Simulation summary

With PBE0+SOC, we obtain for CdIn2S4 (#121) (shear strain of +1.5% between the [001] and [100] directions) a calculated direct gap E_g,dir of 2.998 eV. When unstrained CdIn2S4 (Fd-3m) is measured, the smallest direct gap is 2.5 eV (300 K, reflectivity).

With MACE-MPA-0 (machine-learned potential), we obtain for Na7SbO6 (#146) an E_f of -1.5 eV/atom.

Calculations on AuRhCuZn (#216) with PET-OMat-S (machine-learned potential) (remark: without LO-TO splitting) yield an ω_max(Γ) of 193 cm⁻¹.

Calculations on In3SbTe2 (#71) (at a pressure of 0.5 GPa) with SevenNet-0 (machine-learned potential) yield a lowest q = 0 optical phonon frequency ν_opt (minus sign if imaginary) of 13.56 cm⁻¹.

Calculations on Mg2Sc2Zr (#139) with r2SCAN+SOC yield an electronic density of states near the Fermi level (within about 0.2 eV) of 0.781 states/eV per atom.

With HSE06, we obtain for NaLiTa2S4 (P-3m1) (-1.5% biaxial strain in the (0001) plane, other dimensions held) a nearest-neighbor distance averaged over all atoms of 2.513 Å, a d_min(Na–first shell) of 2.763 Å and a distance from Na to its farthest first-shell neighbor of 2.763 Å.

Calculations on Cd6Te5Se (#157) with r2SCAN yield a CBM effective mass of 0.10 m₀.

With vdW-DF2, we obtain for RbLi2SeCl (#107) a G_Hill of 11.52 GPa, an E_Hill of 29.57 GPa, an elastic modulus C11 of 51.90 GPa, an elastic modulus C12 of 7.63 GPa and an elastic modulus C13 of 13.55 GPa.

With DD-r2SCANH, we obtain for beta-TaNO (P21/c) (+2% biaxial strain in the (001) plane) a calculated energy band gap of 3.1 eV. In the lab, unstrained TaNO (P21/c) shows a band gap of 2.4 eV (powder, diffuse reflectance).

Calculations on Y3Ag4InS8 (C2/m) with r2SCAN yield a directional harmonic mean hole mass ⟨1/m_h*⟩⁻¹ of 0.574 m₀.

Calculations on high-temperature hexagonal BaAl2O4 (uniaxial strain ∥ [1-100]: -0.75%) with PBEsol yield a ΔE vs. the undeformed cell of 0.280 meV per atom and a stress along the uniaxial loading direction (positive for tension) of -0.813 GPa.

With r2SCAN, we obtain for SrZnSn3 (I4mm) a volume per atom of 28 Å³/atom.

With r2SCAN, we obtain for Zr4RuAlC2 (#187) a lattice constant a of 3.282 Å, a c of 14.13 Å, a crystallographic density D_x of 6.514 g cm⁻³ and a nearest-neighbor distance averaged over all atoms of 2.451 Å.

With PBEsol, we obtain for Sn3InO (#221) a compression modulus of 64 GPa.

With PBEsol, we obtain for Mg2NbAg3 (#123) an electronic density of states near the Fermi level (within about 0.2 eV) of 0.487 states/eV per atom, a ħω_p (directional average) of 6.047 eV, a free-carrier plasma energy in the ab plane of 6.743 eV, a c-axis unscreened plasma energy of 4.333 eV, a ρ × λ (directional average) of 10.46 10⁻¹⁶ Ω m² and a product of resistivity and electron mean free path in the ab plane of 8.622 10⁻¹⁶ Ω m².

Calculations on TaNbAl (#107) with r2SCAN yield an electronic density of states near the Fermi level (within about 0.2 eV) of 0.984 states/eV per atom, a Fermi-surface average of v_F of 2.877 10⁵ m/s, a ħω_p (directional average) of 3.840 eV, a free-carrier plasma energy in the ab plane of 3.929 eV, a c-axis unscreened plasma energy of 3.657 eV and a ρ × λ (directional average) of 11.03 10⁻¹⁶ Ω m².